DFT results

Crystal  Space group  System  experimental value  Method  Remark  V/N [Å³ per atom]
C2H6Zn  No. 14  under an applied pressure of 2 GPa  C2H6Zn (P21/c) at ambient pressure: volume 10.61 Å³/atom (150 K, diffraction)  rVV10  -  8
HfSnO4  No. 115  -  -  r²SCAN  -  11
Pd2S3  No. 166  under an applied pressure of 4.5 GPa  -  r2SCAN+D3(BJ)  -  16
PdPt5  No. 12  under an applied pressure of 5 GPa  -  MACE-MPA-0 (machine-learned potential)  -  15
sodium trichloride  No. 166  uniaxial strain ∥ [1-100]: +0.5%  -  PET-OMat-S (machine-learned potential)  -  31
chalcopyrite ZnGeAs2  I-42d  +2.4% uniaxial strain along [100]  unstrained ZnGeAs2 (I-42d): volume 22.40 Å³/atom (diffraction)  MACE-MPA-0 (machine-learned potential)  -  24
Y3GaSe2  Immm  at 3 GPa  -  PET-MAD-S 1.6 (machine-learned potential)  -  24
V4MnRu  No. 123  -  -  r²SCAN  -  13
Pb4MgS5  No. 79  -  -  GGA-PBEsol  -  24
MnCo4Al2In  Pmmm  -  -  GGA-PBEsol  -  12
Rh2Pt5  No. 12  uniaxial strain ∥ [100]: +2%  -  GGA-PBEsol  -  15
Zn2SnSiO6  No. 146  -  -  rigid-ion Morse (force field)  -  10
C12H24As2Te2  P-1  -  -  PET-OMAD-S+D3(BJ) (machine-learned potential)  -  10
TaRh5  No. 65  -  -  GGA-PBEsol  -  14
Mg4ZnS5  No. 160  -  -  HSE  -  22
C9H8ClNO3  No. 2  under an applied pressure of 6 GPa  C9H8ClNO3 (P-1) at ambient pressure: volume 10.76 Å³/atom (120 K, diffraction)  r2SCAN+D3(BJ)  doubtful: the cell isn't fully relaxed  8
In3Al2AsSb4  No. 44  -  -  r2SCAN+D3(BJ)  -  31
Ga2SnTe  No. 122  uniaxial strain ∥ [100]: -1.5%  -  GGA-PBEsol  -  29
full-Heusler TiRu2Si  -  uniaxial strain ∥ [110]: -0.5%  -  optB88-vdW  -  14
Rh7Ag  No. 225  (001)-plane biaxial strain: -1.2%  -  HSEsol  -  13
Li2InBS4  No. 39  -  -  r²SCAN  -  19
Ta2Nb2CN  No. 156  -  -  MS1  -  14
CsIF  I4/mmm  -  -  WC  -  32
VMnAl2  P4/mmm  +3% biaxial strain in the (001) plane  -  SevenNet-0 (machine-learned potential)  -  14